formula	space group	experiment	method	remark	formation energy [eV per atom]
Sr2Co2GaGe	P4mm	-	PBEsol	-	-0.33
ScAgCuZn	F-43m	-	RPA@r²SCAN	-	-0.21
Ti4Pt	R-3m	-	PET-OMat-S (machine-learned potential)	-	-0.46
CsK5Bi2	P3m1	-	PET-MAD-S 1.6 (machine-learned potential)	-	-0.52
Y2PtAu	Amm2	-	HSE06	-	-1.16
ilmenite zinc metastannate	-	-	SevenNet-0 (machine-learned potential)	-	-1.55
GaAlBAs3	Imm2	-	HSE06	-	-0.21
KTaO2	P63/mmc	-	PBEsol	-	-2.17
TlPS3	Immm	-	vdW-DF3-opt2	-	-0.43
Sc3InGaN5	Imm2	-	r2SCAN	-	-1.29
CeNiO3	R-3c	-	PBEsol	-	-2.25
CdGaAsSe	R3m	-	RPA@r²SCAN	-	-0.55
GeScSbSe	P3m1	-	RPA@r²SCAN	-	-0.61
Mn2FePb	P4/mmm	-	BEEF-vdW	-	0.39
barium carbonate (BaCO3)	Imm2	BaCO3 (Pnma): formation enthalpy = -1218.8 kJ/mol (298 K)	rMS-RPBEl	-	-2.15
SnSe2	Fd-3m	SnSe2 (P-3m1): formation enthalpy = -120 kJ/mol (298 K, thermochemical tables)	HSE06+D3(BJ)	doubtful: it includes the strain energy of another functional's geometry	-0.43